Q: What does MACE-MPA-0+D3(BJ) (machine-learned potential) give for Hf$_3$Si$_3$N$_8$ (Pm, no. 6)?
A: The volume is 13 Å³ per atom.

Q: What does LDA give for α-manganese monosulfide (pressurized to 3 GPa) (remark: not the ground state)?
A: The magnetic moment is 2.0 μB per atom.

Q: What does GGA-PBE give for Ba3Ti2SnO9 (Cmmm)?
A: The hole mass (harmonic mean over directions) is 1.214 m_e.

Task: estimate the PET-OMat-S (machine-learned potential) result for Ti$_2$ZrBa$_3$O$_9$ (Cmm2, no. 35) (+0.8% biaxial strain parallel to (100)).
Answer: energy relative to the unstrained cell 1.454 meV/atom and mean in-plane stress, positive in tension 1.978 GPa

Q: What does GGA-PBEsol give for InGaAl2P4 (R3m)?
A: The volume is 22 Å³ per atom.

Q: What does r²SCAN give for NbTa$_2$TiC$_4$ (C2/m, no. 12) (under uniaxial strain of +2% in the [100] direction)?
A: The density of states within about 0.2 eV of the Fermi level is 0.310 states/eV per atom, the energy relative to the unstrained cell is 6.648 meV/atom and the uniaxial stress, positive in tension is 9.700 GPa.

Task: estimate the PET-OMat-S (machine-learned potential) result for Zr$_4$CN$_3$ (Pm$\bar{3}$m, no. 221) (pressurized to 7.5 GPa).
Answer: bulk modulus 266 GPa

Q: What does PET-OMat-S (machine-learned potential) give for NbFeLiO$_4$ (Imma, no. 74) (applied [100]–[010] shear of +3%)?
A: The energy relative to the unstrained cell is 0.384 meV/atom and the shear stress is 0.571 GPa.

Task: estimate the r²SCAN result for ordered W$_{0.5}$Mo$_{0.5}$O$_3$ (P4cc, no. 103) (-1.5% biaxial strain parallel to (100)).
Answer: energy relative to the unstrained cell 3.306 meV/atom and mean in-plane stress, positive in tension -2.726 GPa

Task: estimate the GGA-PBEsol result for NiPdGe (P4/nmm, no. 129) (+3% biaxial strain parallel to (001)).
Answer: lattice constant a 3.694 Å, lattice constant c 6.055 Å, density 9.559 g/cm³, mean distance to the nearest neighbour 2.386 Å, shortest distance from Pd to its first shell of neighbours 2.428 Å and longest distance from Pd to its first shell of neighbours 3.146 Å
Experiment gives unstrained NiPdGe (PbFCl type, P4/nmm) a = 3.595, c = 6.272 Å (X-ray diffraction) and a density of 9.74 g/cm³ (X-ray density, X-ray diffraction).

Q: What does r²SCAN give for Sb2O5 (P21/c) (+1.6% biaxial strain in the (100) plane)?
A: The volume is 12 Å³ per atom.
When unstrained Sb2O5 (C2/c) is measured, the volume is 11.37 Å³/atom (diffraction).

Task: estimate the r2SCAN+rVV10 result for rock-salt lead(II) selenide (under uniaxial strain of +3% in the [110] direction).
Answer: volume 29 Å³ per atom
In experiments on unstrained PbSe (Fm-3m), the volume is 28.71 Å³/atom (diffraction).

Q: What does RPBE give for Al$_5$InN$_6$ (P3m1, no. 156) (applied [0001]–[11$\bar{2}$0] shear of +5.4%)?
A: The hole mass (harmonic mean over directions) is 0.812 m_e.

Task: estimate the PBE+U result for rhombohedral BiFeO3 (R3c) (+2.4% biaxial strain in the (0001) plane).
Answer: largest spin moment on one atom 4.109 μB
Measurements on unstrained BiFeO3 (perovskite, R3c) find an ordered moment of 3.7 μB (for Fe, neutron diffraction).

Task: estimate the SevenNet-0 (machine-learned potential) result for NiAs-type manganese monoantimonide (P6$_3$/mmc, no. 194) (-2% biaxial strain parallel to (0001)).
Answer: volume 20 Å³ per atom
Experimentally, unstrained MnSb (P63/mmc) has a volume of 21.42 Å³/atom (diffraction).

Q: What does GGA-PBEsol give for NbTa$_2$N$_3$ (P$\bar{6}$, no. 174) (+1% biaxial strain parallel to (0001))?
A: The lattice constant a is 5.239 Å, the lattice constant c is 2.883 Å, the density is 12.04 g/cm³, the mean distance to the nearest neighbour is 2.086 Å, the shortest distance from Ta to its first shell of neighbours is 2.046 Å and the longest distance from Ta to its first shell of neighbours is 2.158 Å.

Q: What does GGA-PBE give for Ruddlesden–Popper V$_3$Sr$_4$O$_{10}$ (-1% biaxial strain parallel to (001))?
A: The lattice constant a is 3.812 Å, the lattice constant c is 28.48 Å, the density is 5.323 g/cm³, the mean distance to the nearest neighbour is 2.089 Å, the shortest distance from O to its first shell of neighbours is 1.906 Å and the longest distance from O to its first shell of neighbours is 2.002 Å.

Q: What does GGA-PBE give for MoW$_6$ (Fmmm, no. 69) (under biaxial strain of +2% in the (010) plane, other dimensions fixed)?
A: The calculated band gap is 0.0 eV.

Task: estimate the EAM (force field) result for Co2PtCu4 (R3m) (-3.6% biaxial strain in the (0001) plane, other dimensions held).
Answer: energy relative to the unstrained cell 38.23 meV/atom and mean in-plane stress, positive in tension -15.78 GPa

Q: What does HSE06@PBE give for ZrSi5N8 (Pm) (on the lattice of GeSi5N8)?
A: The calculated band gap is 4.4 eV.

Task: estimate the PET-OMat-S (machine-learned potential) result for Ni$_2$CoIrSi$_4$ (Pm, no. 6).
Answer: formation energy -0.5 eV per atom

Task: estimate the PET-OMat-S (machine-learned potential) result for ordered HgS$_{0.625}$Se$_{0.375}$ (P3m1, no. 156).
Answer: elastic constant C44 13.39 GPa

Task: estimate the GGA-PBE result for Ni$_2$PtFe$_2$ (Cm, no. 8).
Answer: density of states within about 0.2 eV of the Fermi level 0.864 states/eV per atom, spin polarisation near the Fermi level -61.23 % and largest spin moment on one atom 2.751 μB

Q: What does GGA-PBE give for GaYO$_3$ (C2/m, no. 12)?
A: The hole mass (harmonic mean over directions) is 2.551 m_e.